Q: What does GGA-PBEsol give for a lutetium monosulfide(10-10) slab [P63/mmc, No. 194] (12.5 Å slab)?
A: The work function is 3.71 eV.

Experiment gives HfN (Fm-3m) a work function of 3.7 eV.
Task: estimate the r²SCAN result for the (001) surface of rock-salt HfN [Fm-3m] (9.0 Å film).
Answer: work function 2.13 eV

Q: What does LDA give for a film, in (100) orientation, of CoNiSi4 (approximately 8 Å thick, {110} in cubic notation, with iridium replacing the outermost cobalt)?
A: The work function is 5.12 eV.

Task: estimate the RPBE result for a nanosheet of HfTeS2 [P21/m, No. 11] (2-layer-thick film).
Answer: work function 4.49 eV

As measured, TaS2 (P-3m1) has a work function of 5.2 eV.
Q: What does r²SCAN give for a sheet of 1T-TaS2 [P-3m1] (1 layer)?
A: The work function is 5.15 eV.

Task: estimate the GGA-PBEsol result for the (101) surface of Zr2Si [I4/mcm] (8.2 Å film).
Answer: work function 3.39 eV

Task: estimate the r²SCAN result for a Ba2SrPt3Sb3(10-10) slab [R32, No. 155] (9.1 Å slab).
Answer: work function 3.41 eV

Task: estimate the GGA-PBEsol result for a film, in (001) orientation, of scandium monosulphide (ca. 8 Å thick).
Answer: work function 2.87 eV

Q: What does GGA-PBEsol give for an AuCuSn2(010) slab [Pnnm, No. 58] (10.9 Å slab)?
A: The work function is 4.44 eV.

Task: estimate the LDA result for a Be3Cu(001) slab [C2/m, No. 12] (6.4 Å slab).
Answer: work function 4.38 eV

Task: estimate the PBE+D3(BJ) result for an AgAl(11-20) slab [R-3m, No. 166] (8.8 Å slab).
Answer: work function 4.42 eV

Measurements on PdCoO2 (R-3m) find a work function of 7.8 eV (single crystal, (0001) face, scanning tunnelling microscopy).
Q: What does LDA give for a PdCoO2 delafossite(11-20) slab (4.3 Å slab)?
A: The work function is 5.06 eV.

Q: What does GGA-PBEsol give for an iron monoantimonide(11-20) slab [P63/mmc, No. 194] (8.0 Å slab)?
A: The work function is 4.34 eV.

Q: What does GGA-PBEsol give for the (100) surface of LaNi2Ge2 [I4/mmm] (8.3 Å film)?
A: The work function is 3.96 eV.

Task: estimate the GGA-PBE result for a HfTaSi(010) slab [Amm2, No. 38] (7.1 Å slab).
Answer: work function 4.51 eV

Task: estimate the GGA-PBE result for a CSi2(100) slab [Imma, No. 74] (7.7 Å slab).
Answer: work function 4.41 eV